First-principles data

Al1 In4 P5 [R3m], -1.2% biaxial strain in the (10-10) plane; DFT (PBE); V/N: 24.9 Å³ per atom
Mo2 Ta1 W1 [P2/m], -1% biaxial strain in the (001) plane; revPBE; V/N: 16.4 Å³ per atom
Sr2HfTiO6 [Amm2], -2% biaxial strain in the (001) plane; DFT (PBE); V/N: 13.1 Å³ per atom
Cd2 Se1 Te1 [C2/m]; DFT (PBEsol); V/N: 24.8 Å³ per atom
Ge3 Si1 [R3m]; DFT (PBEsol); V/N: 22.0 Å³ per atom
WS3 [Imma], +2% biaxial strain in the (010) plane; DFT (PBEsol); V/N: 19.4 Å³ per atom
Fe1 Mn1 O6 Sc2 [Fm-3m]; PET-OMat-S (machine-learned potential); V/N: 10.6 Å³ per atom
antifluorite potassium oxide [Fm-3m], +1.6% uniaxial strain along [111]; DFT-LDA; V/N: 19.7 Å³ per atom [measured: unstrained K2O (Fm-3m): volume 22.22 Å³/atom (diffraction)]
Sc2ZnSnO6 [P-6m2]; DFT (PBE); V/N: 12.5 Å³ per atom
TiPtS2Se2 [P-3m1]; PBE+D3(BJ); V/N: 19.2 Å³ per atom
Al1 B2 P3 [P3m1]; DFT (PBE); V/N: 14.5 Å³ per atom
In1 K1 Te2 [I4/mcm], +1.5% biaxial strain in the (110) plane; PET-MAD-S 1.6 (machine-learned potential); V/N: 35.8 Å³ per atom [measured: unstrained In1 K1 Te2 (I4/mcm): volume 33.78 Å³/atom (296 K, diffraction)]